LiSi5BO12 in C2221 by r²SCAN → theoretical band gap 5.38 eV
ThCr2Si2-type As2BaRh2 by r2SCAN+rVV10 → density 7.77 g/cm³, energy above competing phases -100 meV/atom, cohesive energy 4.94 eV/atom, states at Fermi level 0.62 per eV per atom
CdTeO4 in P2/c, (010) surface by r2SCAN+rVV10 → surface energy 0.79 J/m²
ordered Cs0.5Rb0.5PbF3 in Pmc21, element: F, temperature: 800, vacancies: 0 by PET-MAD corrected by r2SCAN, by classical dynamics → activation energy of F's diffusion in the perfect crystal, in dynamics under a potential corrected by DFT 0.74 eV
CsCu4Se3 in P4/mmm by GGA-PBE → formation energy -0.36 eV per atom
SnS grown in a hydrogen ambient (10^−2.5 bar, 700 °C, anion share 1) with Tl at a doping level of 10^19.6 cm⁻³ and given a post-growth anneal at 275 °C by VASP (PBEsol with hybrid band edges) (remark: hydrogen from H2 or its compound with the anion, whichever gives it the lower chemical potential) → log10 of the holes per cm³ 19.95, log10 of the compensating charge per cm³ 15.02
Heusler Co2GaV by r²SCAN → volume 11.7 Å³ per atom; vs experiment: volume = 12.08 Å³/atom (diffraction)
crystal of GeO2 grown at anion share 1 and a temperature of 950 °C, with aluminum doping of 10^16 per cm³ by HSE with 33% exact exchange → acceptor level 0.692 eV